## ordered W0.5Mo0.5S2 [Pm], -1% biaxial strain in the (001) plane
LDA results
hole effective mass (harmonic mean over directions): 0.690 m0

## hafnium manganese germanide (HfMn6Ge6) [P6/mmm]
PBE results
volume: 14 Å³ per atom

## L12 Co3Nb [Pm-3m], -1% biaxial strain in the (001) plane
PBE results
wavenumber of the lowest-lying optical phonon at the Brillouin zone centre (negative if imaginary): 181.0 cm-1

## titanium platinum palladium silicide (Ti4Pt3PdSi8) [Pm]
PET-OMat-S (machine-learned potential) results
volume: 16 Å³ per atom

## ZrNbO2 [P-6], on the lattice of ZrWO2
PBE results
density of states within about 0.4 eV of the Fermi energy: 0.460 states/eV per atom

## ordered CoGe0.5Si0.5 [P2_1], -1.5% uniaxial strain along [100]
PBEsol results
calculated energy gap: 0.0 eV

## AlSb [F-43m], +1% uniaxial strain along [111]
MACE-MPA-0 (machine-learned potential) results
volume: 30 Å³ per atom
experimental value: unstrained AlSb (F-43m): volume = 28.86 Å³/atom (diffraction)

## ZrGeSi2Se8 [I-4]
MACE-MPA-0 (machine-learned potential) results
formation energy per atom: -0.4 eV per atom

## CaCu5-type Co5Th
optB86b-vdW results
remark: doubtful: it includes the strain energy of another functional's geometry
formation energy per atom: -0.1 eV per atom
experimental value: formation enthalpy = -102 kJ/mol, or -0.176 eV per atom (give or take 0.024, by direct synthesis calorimetry)

## scandium indium nitride (Sc2InN3) [Immm]
LDA results
wavenumber of the lowest-lying optical phonon at the Brillouin zone centre (negative if imaginary): 140.9 cm-1

## silver copper chloride (AgCuCl2) [R3m], at 1.5 GPa
GFN1-xTB (tight binding) results
remark: without LO-TO splitting
highest phonon wavenumber at q = 0 (without LO–TO splitting): 272 cm-1

## GeSi9 [I-4]
GFN1-xTB (tight binding) results
wavenumber of the lowest-lying optical phonon at the Brillouin zone centre (negative if imaginary): 123.9 cm-1

## CsCl-type GaCo
SCAN results
density of states within about 0.2 eV of the Fermi energy: 0.501 states/eV per atom
mean Fermi speed: 2.581 10⁵ m/s

## ordered Ta0.25Nb0.75S2 [Cmmm]
r2SCAN results
density of states within about 0.4 eV of the Fermi energy: 0.528 states/eV per atom

## Na2H2AsCl [Pm]
PBE+SOC results
remark: doubtful: it includes the strain energy of another functional's geometry
formation energy per atom: -0.7 eV per atom

## intermetallic SmW3Ni9 [Imm2]
PBE results
formation energy per atom: -0.1 eV per atom

## niobium(V) oxide [Pbam]
LDA results
hole effective mass (harmonic mean over directions): 3.992 m0

## palladium antimonide (Pd3Sb) [I-4]
LDA results
calculated density: 11.27 g/cm³
mean NN distance: 2.608 Å
unit cell dimension a: 10.16 Å
lattice parameter c: 5.036 Å
mean bond length between the Sb site and its 9 nearest neighbours: 2.640 Å

## BiSc2InN4 [P4/mmm], +1% biaxial strain in the (001) plane
PBEsol results
volume: 13 Å³ per atom

## Al2PN [P-4m2], on the lattice of Ga2PN
PBE results
total density of states (TDOS) at EF: 0.076 states/eV per atom

## GaAl3P2As2 [Pm], +2.4% uniaxial strain along [001]
PBEsol results
remark: doubtful
average high-frequency dielectric constant: 9.738
static refractive index n(0) averaged over directions: 3.121

## GeSi2 [Imm2], +1.6% biaxial strain in the (001) plane
HSE06@PBE results
calculated energy gap: 0.8 eV

## Sn3PtSe8 [P-3m1], +1.6% biaxial strain in the (0001) plane
rev-vdW-DF2 results
volume: 25 Å³ per atom

## yttrium magnesium zirconium oxide (Y2MgZrO6) [P2_1/c]
HSE06@PBE results
calculated energy gap: 5.9 eV